Computed values

According to r2SCAN+D4, tetragonal BaZn2Bi2 (I4/mmm, #139) has a near-Fermi-level density of states (DOS, window half-width ≈ 0.4 eV) of 0.251 states/eV per atom.
At the HISS level, a neutral aluminum vacancy (V_Al) (6-fold site) in monoclinic Ru5Al6 (C2/m, #12) (periodic cell with 33 atoms) shows a near-Fermi-level density of states (DOS, window half-width ≈ 0.4 eV) of 0.374 states/eV per atom.
According to r2SCAN+SOC, calcium incorporated on the indium sublattice (Ca_In) in φ-AgIn2 (I4/mcm, #140) (1/16 substitution) has a near-Fermi-level density of states (DOS, window half-width ≈ 0.4 eV) of 0.364 states/eV per atom.
At the optPBE-vdW level, arsenic incorporated on the phosphorus sublattice (As_P) (next to 3 Ir and 6 Mg) in hexagonal MgIrP (P-62m, #189) (with 5.56% arsenic) shows a near-Fermi-level density of states (DOS, window half-width ≈ 0.4 eV) of 0.269 states/eV per atom.
At the r2SCAN level, a neutral gold vacancy (V_Au) in hexagonal AuInSn (P6_3mc, #186) (periodic cell with 24 atoms) shows a near-Fermi-level density of states (DOS, window half-width ≈ 0.4 eV) of 0.399 states/eV per atom.
At the BEEF-vdW level, tetragonal Mn3N2 (I4/mmm, #139) shows a near-Fermi-level density of states (DOS, window half-width ≈ 0.4 eV) of 0.609 states/eV per atom and a maximum local spin moment of 2.747 μ_B. As measured, it has an ordered moment of 3.4 μB (for Mn, 11 K, neutron powder diffraction).
At the PBEsol level, a neutral indium vacancy (V_In) in cubic InCoSb (F-43m, #216) (periodic cell with 24 atoms) shows a near-Fermi-level density of states (DOS, window half-width ≈ 0.4 eV) of 0.847 states/eV per atom.
According to r2SCAN, copper incorporated on the nickel sublattice (Cu_Ni) in tetragonal WCoNi2 (I4/mmm, #139) (1/18 substitution) has a near-Fermi-level density of states (DOS, window half-width ≈ 0.4 eV) of 0.843 states/eV per atom.
At the BLYP level, hexagonal Mg4IrPtAl2 (P-6m2, #187) shows a near-Fermi-level density of states (DOS, window half-width ≈ 0.4 eV) of 0.438 states/eV per atom.
At the HSE06+D3(BJ) level, a neutral Mo vacancy (next to 6 S) in NbMo3S7Se (Cm) (24-atom cell) (remark: doubtful: the cell, or its vacuum, may be too small for this result) shows a near-Fermi-level density of states (DOS, window half-width ≈ 0.4 eV) of 0.046 states/eV per atom.
According to r2SCAN+rVV10, a neutral copper vacancy (V_Cu) in tetragonal PdCuAl2 (P4/mmm, #123) (periodic cell with 32 atoms) has a near-Fermi-level density of states (DOS, window half-width ≈ 0.4 eV) of 0.205 states/eV per atom.
According to r2SCAN, monoclinic Y6Zn5Sn (C2/m, #12) has a near-Fermi-level density of states (DOS, window half-width ≈ 0.4 eV) of 0.658 states/eV per atom.
At the HSE06 level, a neutral aluminum vacancy (V_Al) in Heusler NbCo2Al (periodic cell with 32 atoms) shows a near-Fermi-level density of states (DOS, window half-width ≈ 0.4 eV) of 0.411 states/eV per atom, a DOS spin polarization near E_F of -15.79 %, a total magnetization of the cell of 15.11 μ_B and a maximum local spin moment of 1.444 μ_B.
According to r2SCAN+SOC, neutral antisite gold on the calcium sublattice (Au_Ca) in orthorhombic CaAuAl (Pnma, #62) (periodic cell with 24 atoms) has a near-Fermi-level density of states (DOS, window half-width ≈ 0.4 eV) of 0.389 states/eV per atom.
At the r2SCAN level, a neutral Pt interstitial in HfPt4Se10 (P-3m1) (45-atom cell) shows a near-Fermi-level density of states (DOS, window half-width ≈ 0.4 eV) of 0.172 states/eV per atom.
According to PBEsol, palladium incorporated on the rhodium sublattice (Pd_Rh) in tetragonal RhNi3Al4 (P4/mmm, #123) (1/4 substitution) has a near-Fermi-level density of states (DOS, window half-width ≈ 0.4 eV) of 0.433 states/eV per atom.